First-principles data

We ran r²SCAN on the potassium tin selenide K$_{3}$SnSe$_{3}$ (space group No. 14) and found that its heat of formation is -1.19 eV atom⁻¹. When the calcium aluminum selenide CaAl$_{2}$Se$_{4}$ (space group No. 66) is calculated with HSE, the heat of formation is -1.37 eV atom⁻¹. When rock-salt ZrSe (space group Fm-3m) (no spin) is calculated with r²SCAN, the heat of formation is -1.17 eV atom⁻¹. We ran HSEsol on ordered SrHg$_{0.875}$Zn$_{0.125}$S$_{2}$ (space group No. 2) and found that its heat of formation is -1.28 eV atom⁻¹. We ran r²SCAN on MnFe4Si3 (space group Amm2) and found that its heat of formation is -0.28 eV atom⁻¹. We ran r²SCAN on the tantalum carbide Ta$_{2}$C (space group No. 60) and found that its heat of formation is -0.64 eV atom⁻¹. In experiments on Ta2C (P-3m1), the formation enthalpy is -200.4 kJ/mol (powder, 298 K, torsion-effusion CO equilibrium pressures at 1740-1900 K). We ran r²SCAN+rVV10 on Cu5Sn7 (space group I4mm) and found that its heat of formation is 0.12 eV atom⁻¹. When the platinum lead antimonide PtPbSb (space group No. 10) is calculated with r²SCAN, the heat of formation is -0.37 eV atom⁻¹. When LuPdAl intermetallic (space group No. 189) is calculated with r²SCAN, the heat of formation is -0.90 eV atom⁻¹. When AgAuTeS3 (space group P21/c) is calculated with r²SCANh, the heat of formation is -0.05 eV atom⁻¹. We ran r²SCAN on Cu2ZnSiTe2Se2 (space group C2) and found that its heat of formation is -0.34 eV atom⁻¹. We ran r²SCAN+U on the cesium barium cobalt fluoride CsBa$_{2}$Co$_{2}$F$_{11}$ (space group No. 139) and found that its heat of formation is -3.10 eV atom⁻¹. We ran r²SCAN on the thallium copper hafnium selenide Tl$_{2}$Cu$_{2}$Hf$_{3}$Se$_{8}$ (space group No. 12) and found that its heat of formation is -1.12 eV atom⁻¹. We ran HSE on the copper sulfide Cu$_{7}$S$_{4}$ (space group No. 62) and found that its heat of formation is -0.27 eV atom⁻¹. We ran HSE on BaZn2O3 (space group Cmc21) and found that its heat of formation is -1.91 eV atom⁻¹. We ran HSE on Ga₇Ti₈RuF₄₈ (space group #2) and found that its heat of formation is -3.16 eV atom⁻¹. When ScRhGe (space group Pnma) is calculated with r²SCAN, the heat of formation is -1.05 eV atom⁻¹. We ran r²SCAN+rVV10 on Pd$_{2}$Au$_{3}$In$_{3}$ intermetallic (space group No. 123) and found that its heat of formation is -0.33 eV atom⁻¹. When orthorhombic BaSi$_{2}$ is calculated with HSE, the heat of formation is -0.40 eV atom⁻¹. When it is measured, the formation enthalpy is -36.6 kcal/mol, or -0.529 eV/atom (298 K). We ran r²SCAN+U on the titanium vanadium oxide TiV$_{2}$O$_{6}$ (space group No. 8) and found that its heat of formation is -2.65 eV atom⁻¹. We ran r²SCANh on Ba15PbZr12Ti4O48 (space group R3m) and found that its heat of formation is -3.51 eV atom⁻¹. We ran r²SCAN on the lead zirconium vanadium oxide Pb$_{15}$Zr$_{16}$VO$_{48}$ (space group No. 1) and found that its heat of formation is -2.72 eV atom⁻¹. We ran r²SCAN+rVV10 on the copper tin telluride Cu$_{5}$Sn$_{2}$Te$_{7}$ (space group No. 5) and found that its heat of formation is -0.16 eV atom⁻¹. We ran r²SCAN+rVV10 on the bismuth indium sulfide BiInS (space group No. 12) and found that its heat of formation is -0.43 eV atom⁻¹. We ran r²SCAN on the bismuth iron oxide Bi$_{2}$FeO$_{6}$ (space group No. 150) and found that its heat of formation is -1.20 eV atom⁻¹. We ran r²SCAN+rVV10 on the indium titanium oxide In$_{2}$Ti$_{2}$O$_{7}$ (space group No. 12) and found that its heat of formation is -2.67 eV atom⁻¹. When V$_{2}$Pd$_{5}$Pt$_{5}$ intermetallic (space group No. 12) is calculated with r²SCAN+rVV10, the heat of formation is -0.34 eV atom⁻¹. When Pr2Ti2O7 (space group Fd-3m) is calculated with HSE, the heat of formation is -3.37 eV atom⁻¹. When Pt$_{3}$In$_{7}$ intermetallic (space group No. 229) is calculated with GGA-PBEsol, the heat of formation is -0.45 eV atom⁻¹. We ran r²SCAN+rVV10 on Hg$_{4}$BiSe$_{2}$Cl$_{5}$ (space group No. 14) and found that its heat of formation is -0.77 eV atom⁻¹. We ran r²SCAN+U on VCr$_{7}$Sr$_{16}$Sb$_{8}$O$_{48}$ (space group No. 87) and found that its heat of formation is -2.62 eV atom⁻¹. We ran r²SCAN on HgCu$_{2}$SiTe$_{2}$Se$_{2}$ (space group No. 5) and found that its heat of formation is -0.24 eV atom⁻¹.